Calculated properties

crystal	space group	case	theory	remark	result	experimental value
monoclinic Ba4ZnBi5	C2/m	-	HSE	-	density of states N(E) averaged over approximately EF ± 0.4 eV 0.286 states/eV per atom	-
hexagonal MoTe2	-	-	r²SCAN+rVV10	-	atomic volume 25.7 A^3/atom	volume 24.96 Å³/atom (diffraction)
InGaAl2O6	R-3	-0.5% uniaxial strain along [0001]	PET-OMAD-S (machine-learned potential)	-	lattice thermal conductivity (κxx + κyy + κzz)/3 at 300 K 8.656 W/(m·K); lattice contribution to the thermal conductivity normal to the c axis at 300 K 9.402 W/(m·K); κL,c(300 K) 7.164 W/(m·K); average lattice thermal conductivity of the isotopically pure crystal at 300 K 8.678 W/(m·K)	-
TiRh2Ga	I4/mmm	-	GGA-PBEsol	-	lowest optical-branch frequency at the BZ center (negative for an imaginary mode) 148.1 cm⁻¹; phonon-limited basal-plane resistivity at 300 K 107.2 μΩ·cm; c-axis ρe-ph at 300 K 8.474 μΩ·cm; λep 0.319; mean free path of electrons at 300 K 10.65 nm	-
NaBeAs	P63/mmc	-	AM05	-	atomic volume 18.8 A^3/atom	volume 18.85 Å³/atom (diffraction)
rhombohedral MoS2	-	+3.6% shear deformation between [1-100] and [0001]	HSE06+D3	-	theoretical minimum vertical band gap 2.283 eV; elastic strain energy 1.075 meV per atom; shearing stress 0.565 GPa	-
monoclinic Cs2Cd2BrCl5	Cm	-	GGA-PBEsol	without LO-TO splitting	highest phonon wavenumber at q = 0 (without LO–TO splitting) 232 cm⁻¹	-
Ga5P2As3	C2	-	r²SCAN	-	atomic volume 21.7 A^3/atom	-